Task: estimate the DFT (r2SCAN) result for Ag4Au4Ga (I4/mmm).
Answer: cell volume per atom 17.2 Å³ per atom

Q: What does r²SCAN+U give for Rb2SrU2O7 (I4/mmm)?
A: The cell volume per atom is 17.9 Å³ per atom.

Q: What does DFT (r2SCAN) give for NaBeSb (P63/mmc)?
A: The cell volume per atom is 23.1 Å³ per atom.
Experiment gives it a volume of 23.10 Å³/atom (diffraction).

Q: What does DFT (r2SCAN) give for YAu2ZnAl (I-4m2)?
A: The cell volume per atom is 19.4 Å³ per atom.

Q: What does r²SCAN+U+rVV10 give for Tl2CaMnBr6 (R-3)?
A: The cell volume per atom is 31.3 Å³ per atom.

Q: What does DFT (r2SCAN) give for MgPd5In2 (I4/mmm)?
A: The cell volume per atom is 16.4 Å³ per atom.

Task: estimate the DFT (r2SCAN) result for MnAu4Al2 (I4/mmm).
Answer: cell volume per atom 17.4 Å³ per atom

Q: What does r²SCAN+rVV10 give for AgTlAt2 (I4/mcm)?
A: The cell volume per atom is 35.0 Å³ per atom.

Q: What does r²SCAN+U give for Cs2CeCo2O6 (R-3m)?
A: The cell volume per atom is 19.1 Å³ per atom.

Q: What does DFT (r2SCAN) give for CoNiIr2 (C2/m)?
A: The cell volume per atom is 12.8 Å³ per atom.

Q: What does DFT (r2SCAN) give for Li4Tb3ErS8 (R-3m)?
A: The cell volume per atom is 20.4 Å³ per atom.

Task: estimate the r²SCAN+rVV10 result for BaCaPBr (R3m).
Answer: cell volume per atom 31.5 Å³ per atom